DFT results

crystal  symmetry  case  method  remark  result  observed
alpha-O  C2/m  -  MN15-L  -  largest spin moment on one atom 0.840 μB  -
triclinic C30H15IN9  P1  P = 1 GPa  HSE06+D3(BJ)  doubtful: a missing or small moment may come from starting with too little spin, or none  largest spin moment on one atom 0.000 μB  -
SmAuO3  Pm-3m  -  PBEsol+SOC  -  largest spin moment on one atom 5.305 μB; largest orbital moment on one atom, in size 1.969 μB  -
CaFeSi2O6  C2/c  spins alternating (001) planes  PBEsol  -  largest spin moment on one atom 3.330 μB  -
Co2BO3F  R-3c  -  PBEsol+SOC  not the ground state  largest spin moment on one atom 2.584 μB; largest orbital moment on one atom, in size 0.164 μB  -
triclinic CuSiF6  P-1  using the CuGeF6 cell parameters  PBE0-1/3  -  largest spin moment on one atom 0.895 μB  -
trigonal InMnGaCl6  P312  AFM stacking of FM (0001) layers  HSE06  -  largest spin moment on one atom 4.549 μB  -
hexagonal VAlO3  P63/mmc  spin spiral, turn angle 90°  PBEsol  -  largest spin moment on one atom 1.851 μB; energy relative to the parallel start -0.175 meV per V atom  -
tetragonal Fe3GaZn2  P4/mmm  -  r2SCAN  -  largest spin moment on one atom 2.702 μB; orbital moment of the most magnetic element 0.075 μB  -
orthorhombic Li2InNiF8  Cmmm  P = 3 GPa  r2SCAN  -  largest spin moment on one atom 0.899 μB  -
UIn  P4/mmm  -  PBEsol+SOC  doubtful  largest spin moment on one atom 1.417 μB  -
trigonal Gd2CN2O2  P-3m1  -  PBEsol+U  -  largest spin moment on one atom 6.849 μB  -
CuSiO3  Pmma  -2.4% biaxial strain in the (001) plane, other dimensions held  PBEsol+D3(BJ)  not the ground state  largest spin moment on one atom 0.629 μB  -
Pu3Sn  P4mm  +1.5% biaxial strain in the (100) plane, other dimensions held  PBEsol  doubtful: the result may have an error that comes from the set-up or the analysis  largest spin moment on one atom 5.083 μB  -
monoclinic OsHBr2Cl4  C2/m  ε_biax = -3% in the (100) plane, all other strains zero  LDA  -  largest spin moment on one atom 1.608 μB  -
α-TeVO4  -  (100) biaxial strain, ε = +1.5%  PBEsol  -  largest spin moment on one atom 0.991 μB; energy relative to the unstrained cell 2.945 meV/atom; mean in-plane stress, positive in tension 2.753 GPa  -
monoclinic SeO4  C2/c  -  r²SCAN+D3(BJ)  not the ground state  largest spin moment on one atom 0.557 μB  -
RuIr2Co2  P-3m1  spins parallel  PBEsol  -  largest spin moment on one atom 1.620 μB; density of states within about 0.4 eV of the Fermi level 1.006 states/eV per atom; spin polarisation near the Fermi level -15.49 %  -
MnGa2Se4  I-4  -0.5% uniaxial strain along [001]  TPSS  -  largest spin moment on one atom 4.295 μB; energy relative to the unstrained cell 0.063 meV/atom; uniaxial stress, positive in tension -0.143 GPa  unstrained MnGa2Se4 (I-4): ordered moment 4.8 μB (for Mn, neutron powder diffraction at 4.2 and 3 K)
MgMnO3  Cmcm  -  PBEsol+U  not the ground state  largest spin moment on one atom 2.695 μB  MgMnO3 (R-3): ordered moment 2.527 μB (for Mn, 3 K, powder neutron diffraction)
rhombohedral Cr2S3  R-3c  -  v2-sregTM  -  largest spin moment on one atom 2.501 μB  Cr2S3 (hexagonal): ordered moment 2.1 μB (for Cr, neutron diffraction)
BaRhSbO6  P-31c  -  vdW-DF-C09  -  largest spin moment on one atom 0.967 μB  -
Cs2MnCl5Br  I4mm  spins up-up-down  r2SCAN  -  largest spin moment on one atom 3.034 μB; energy relative to the parallel start -1.662 meV per Mn atom  -
tetragonal CsRb2MnO4  I-42m  P = 1 GPa  PBEsol  -  largest spin moment on one atom 1.390 μB  -